First-principles data

Q: What does optB86b-vdW give for BaGe₂NiRh in I4̄m2?
A: The N(E) within ~0.2 eV of EF is 0.684 states/eV per atom.

Task: estimate the HSE06 hybrid DFT result for GeIrNiSi in Pmc2₁.
Answer: N(E) within ~0.2 eV of EF 0.242 states/eV per atom

Q: What does AM05 give for CuInPdTi in F4̄3m?
A: The N(E) within ~0.2 eV of EF is 0.500 states/eV per atom and the average band velocity magnitude at EF is 3.256 10⁵ m/s.

Q: What does DFT (PBEsol) give for Be₄GeSi in R3̄m?
A: The N(E) within ~0.2 eV of EF is 0.130 states/eV per atom, the Voigt–Reuss–Hill shear modulus is 49.05 GPa, the Young's modulus (Voigt–Reuss–Hill average) is 126.4 GPa, the single-crystal elastic constant C11 is 180.8 GPa, the single-crystal elastic constant C12 is 70.02 GPa and the single-crystal elastic constant C13 is 49.69 GPa.

Q: What does r2SCAN meta-GGA give for Ag₇Sn in Fm3̄m (+1.5% biaxial strain in the (111) plane)?
A: The N(E) within ~0.2 eV of EF is 0.249 states/eV per atom, the energy difference ΔE with respect to the unstrained lattice is 4.117 meV/atom and the average in-plane stress (σxx + σyy)/2 (tensile > 0) is 2.362 GPa.

Task: estimate the HSE03+SOC result for ScPt5S in P4/mmm.
Answer: N(E) within ~0.2 eV of EF 0.363 states/eV per atom

Task: estimate the DFT-LDA result for AlCo₂Ga in Fm3̄m.
Answer: N(E) within ~0.2 eV of EF 0.571 states/eV per atom and average band velocity magnitude at EF 2.905 10⁵ m/s

Task: estimate the PBEsol+SOC result for Nb₃Zr in Fm3̄m.
Answer: N(E) within ~0.2 eV of EF 1.669 states/eV per atom and average band velocity magnitude at EF 4.491 10⁵ m/s

Task: estimate the DFT (PBEsol) result for IrGaAl2 in Cmcm (on the lattice of CoGaAl2).
Answer: N(E) within ~0.2 eV of EF 0.319 states/eV per atom

Q: What does MS1 give for Au₂MgSn in P4/mmm?
A: The N(E) within ~0.2 eV of EF is 0.303 states/eV per atom.

Experimentally, Co2ScSn (Fm-3m) has an ordered moment of 0.55 μB (for Co, magnetization at 5 K).
Q: What does DFT-LDA give for Co₂ScSn in Fm3̄m?
A: The N(E) within ~0.2 eV of EF is 0.495 states/eV per atom, the average band velocity magnitude at EF is 3.419 10⁵ m/s, the degree of spin polarisation around EF is 49.94 % and the largest local magnetic moment (spin contribution) is 0.589 μB.

Q: What does r2SCAN meta-GGA give for MoSiTa₂ in Ama2 (remark: doubtful: the average over energy may be far from the value at the Fermi level itself, and can even change the other way)?
A: The N(E) within ~0.2 eV of EF is 0.485 states/eV per atom.

Q: What does HISS give for Ag₂MgSrZn₂ in P3̄m1?
A: The N(E) within ~0.2 eV of EF is 0.372 states/eV per atom.

Task: estimate the WC result for LuMnNO in P4/mmm (remark: not the ground state).
Answer: N(E) within ~0.2 eV of EF 0.221 states/eV per atom, average band velocity magnitude at EF 4.806 10⁵ m/s, degree of spin polarisation around EF -1.71 % and largest local magnetic moment (spin contribution) 4.112 μB

Task: estimate the r²SCAN+SOC result for CuW₅ in P4/mmm.
Answer: N(E) within ~0.2 eV of EF 0.530 states/eV per atom

Task: estimate the revTPSS result for AlC₂Ti in P4/mmm (on the lattice of HfAlC2).
Answer: N(E) within ~0.2 eV of EF 0.556 states/eV per atom and average band velocity magnitude at EF 4.239 10⁵ m/s